Task: estimate the DFT (PBE) result for F$_2$HLi (space group #166) (-1% (0001) biaxial strain).
Answer: volume 8.6 Å³ per atom

Q: What does DFT (PBEsol) give for AgAsF4 (space group Cmmm)?
A: The volume is 15.7 Å³ per atom.

Task: estimate the PET-OMAD-S (machine-learned potential) result for AlC$_2$V (space group #156).
Answer: volume 10.4 Å³ per atom

Q: What does DFT (PBEsol) give for calcium digermanide (CaGe$_2$) (space group #191)?
A: The volume is 22.8 Å³ per atom.

Q: What does DFT (PBE) give for N$_3$TiZr$_2$ (space group #12) (-1.6% [010] uniaxial strain)?
A: The volume is 11.2 Å³ per atom.

Task: estimate the RPBE result for ε-iron monosilicide (space group #198).
Answer: volume 11.2 Å³ per atom

Q: What does MS2 give for Mg3CdSe2Te2 (space group Pmmm)?
A: The volume is 23.7 Å³ per atom.

Task: estimate the DFT (PBEsol) result for GaIn$_3$N$_4$ (space group #6).
Answer: volume 14.4 Å³ per atom

Task: estimate the SevenNet-0 (machine-learned potential) result for Cl$_4$MgSr (space group #36).
Answer: volume 25.9 Å³ per atom

Q: What does r2SCAN meta-GGA give for B$_4$GeZn (space group #47) (P = 9 GPa)?
A: The volume is 9.1 Å³ per atom.

Task: estimate the MACE-MPA-0 (machine-learned potential) result for Fe$_3$Sb$_4$W (space group #10).
Answer: volume 18.7 Å³ per atom

Q: What does DFT (PBEsol) give for hcp tin (space group #194)?
A: The volume is 26.1 Å³ per atom.
In experiments on Sn (I41/amd), the volume is 27.06 Å³/atom (298 K, diffraction).